KGaF4 (I-4m2) by PET-MAD-S 1.6 (machine-learned potential) → bulk elastic modulus 28 GPa
Al4BaGe4Lu (P2/m) by SevenNet-0 (machine-learned potential) → bulk elastic modulus 56 GPa
cubic rubidium cadmium chloride (Pm-3m) by r2SCAN+rVV10 → bulk elastic modulus 38 GPa
Ag3AuPd3Sb (Pmmm) by PET-OMAD-S (machine-learned potential) → bulk elastic modulus 142 GPa
ordered Hf0.5Zr0.5C (P4/mmm) by DFT-PBEsol → bulk elastic modulus 246 GPa
InLi3 (Fm-3m) by PET-OMat-S (machine-learned potential) → bulk elastic modulus 24 GPa
Ga2PtRu (P4/mmm) by PET-OMat-S (machine-learned potential) → bulk elastic modulus 182 GPa
sulphur (P3121) by DFT-PBE → bulk elastic modulus 7 GPa; vs measured: S (orthorhombic, Fddd): bulk modulus 7.7 GPa
cubic SrHfO3 (Pm-3m) by PET-OMAD-S (machine-learned potential) → bulk elastic modulus 168 GPa
Al2Ga2N3P (Pmm2) by MACE-MPA-0 (machine-learned potential) → bulk elastic modulus 131 GPa
elemental silver by DFT-PBE → bulk elastic modulus 91 GPa; vs measured: bulk modulus 103.6 GPa (single crystal, from (C11+2C12)/3, ultrasonic)
alpha-magnesium antimonide by DFT-PBEsol → bulk elastic modulus 45 GPa; vs measured: bulk modulus 38 GPa (trigonal CaAl2Si2-type, 300 K, equation of state fit to powder XRD)